Calculated properties

At the MN12-SX level, ordered Ge₀.₂₅Si₀.₇₅ in Pmmn ((001) plane strained biaxially by +1.5%) shows a theoretical min. direct gap of 1.029 eV. According to HSE06, Y₂ScAlS₆ in R3 has a theoretical min. direct gap of 3.214 eV and a hole effective mass (harmonic mean over directions) of 0.510 m₀. According to DD-PBE0+SOC, CaSc₂O₄ in Cmcm has a theoretical min. direct gap of 5.325 eV. At the HSE06 level, SrCa4CdTe6 in C2/m shows a theoretical min. direct gap of 2.212 eV. Experimentally, unstrained CuInS2 (chalcopyrite, I-42d) has a band gap of 1.53 eV (300 K). At the HSEsol level, chalcopyrite CuInS2 in I-42d (+3% biaxial strain in the (001) plane, other dimensions held) shows a theoretical min. direct gap of 0.942 eV. Experiment gives Cd0.75Hg0.25Te (alloy, F-43m) an optical gap of 1.15 eV (film, electrodeposited as x = 0.72, annealed at 300 C with Hg loss, optical absorption). According to HSE06, ordered Cd₀.₇₅Hg₀.₂₅Te in R3m has a theoretical min. direct gap of 0.905 eV. At the PBEsol level, B₂PAs in P4̄m2 (under 8 GPa) shows a theoretical min. direct gap of 1.177 eV. According to HSE06, ordered Si₀.₅Ge₀.₅ in Pmma (biaxially strained by +4.5% in the (010) plane, cell otherwise fixed) has a theoretical min. direct gap of 0.972 eV. Experiment gives ZnSnP2 (I-42d) at ambient pressure a band gap of 1.66 eV. According to v2-sregTM, ZnSnP₂ in P4̄m2 (under 4 GPa) has a theoretical min. direct gap of 1.022 eV. As measured, unstrained AlSb (F-43m) has a smallest direct gap of 2.22 eV. At the HSE06 level, AlSb in F-43m (+1.5% biaxial strain in the (110) plane) shows a theoretical min. direct gap of 1.923 eV. When Mg0.5Zn0.5O (alloy, P63mc) is measured, the band gap is 4.5 eV (film). At the r2SCANh level, ordered Mg₀.₅Zn₀.₅O in Pmmn shows a theoretical min. direct gap of 4.571 eV. According to r²SCAN, MgIn2Te4 in I4/m has a theoretical min. direct gap of 1.278 eV. At the HSE06 level, KAlSeTe in I2₁2₁2₁ (+1.2% strain applied along the [010] axis) shows a theoretical min. direct gap of 3.362 eV, a strain energy of 0.556 meV/atom and an applied uniaxial stress (σ > 0 for tension) of 0.445 GPa. According to GLLB-SC, 2H-CuAlO₂ (-4.5% strain applied along the [11̄00] axis) has a theoretical min. direct gap of 4.093 eV. At the B1WC level, BAl₂P₂As in I4̄m2 shows a theoretical min. direct gap of 1.731 eV. At the HSE06+D3 level, HgAlSBr in P3m1 shows a theoretical min. direct gap of 2.620 eV. According to HSE06, Zn4O3S in I-42m has a theoretical min. direct gap of 2.349 eV. According to r2SCAN0, Rb4AuBr3 in Cmmm has a theoretical min. direct gap of 4.891 eV. According to HSEsol, Ga4TeSeS2 in Cm (+2% biaxial strain in the (100) plane) has a theoretical min. direct gap of 1.190 eV. Experiment gives BP (F-43m) a smallest direct gap of 4.25 eV (film, photo- and electroreflectance). At the PBE0 level, zinc-blende BP in F4̄3m (+1% strain applied along the [110] axis) shows a theoretical min. direct gap of 4.932 eV, a strain energy of 1.364 meV/atom and an applied uniaxial stress (σ > 0 for tension) of 3.982 GPa. At the PBEsol level, KO in P-6m2 shows a theoretical min. direct gap of 2.295 eV. At the HSE06 level, MgZnSSe in P6₃mc shows a theoretical min. direct gap of 3.110 eV. Experimentally, BN (hexagonal layered, P63/mmc) has a smallest direct gap of 6.36 eV (film, 300 K, photocurrent excitation spectroscopy). At the HSE06 level, r-BN in R3m (+2% biaxial strain in the (0001) plane) shows a theoretical min. direct gap of 5.944 eV. According to HSE06, In2GeTe in I-42d (+1.6% biaxial strain in the (001) plane, other dimensions held) has a theoretical min. direct gap of 0.257 eV. At the HSE06+D3(BJ) level, ZrSe₃ in P2₁/m shows a theoretical min. direct gap of 1.076 eV. According to PBEsol, Sr2AuAs in Fm-3m has a theoretical min. direct gap of 0.750 eV. Experiment gives MoO3 (orthorhombic alpha-MoO3, Pnma) a smallest direct gap of 3.2 eV (nanostructure, diffuse reflectance spectroscopy). At the HISS+SOC level, MoO₃-II in P2₁/m shows a theoretical min. direct gap of 4.937 eV. Experimentally, GaAl2N3 (alloy, P63mc) has a band gap of 4.87 eV (film, optical transmittance and reflectance). According to GW (G0W0@r2SCAN), GaAl2N3 in Immm (+1.5% biaxial strain in the (010) plane) has a theoretical min. direct gap of 4.195 eV. At the HSE06 level, YSc3O8 in Cm (+1.6% biaxial strain in the (010) plane) shows a theoretical min. direct gap of 5.367 eV. Experimentally, NbNO (P21/c) has a band gap of 2.1 eV (film). According to AM05, baddeleyite-type NbNO in P21/c (+1.5% biaxial strain in the (010) plane, other dimensions held) has a theoretical min. direct gap of 1.847 eV. According to DD-r2SCANH, ZrSHCl in R3m has a theoretical min. direct gap of 3.450 eV. According to r²SCAN, BaB₂ZrS₃O₃ in P1 has a theoretical min. direct gap of 2.790 eV.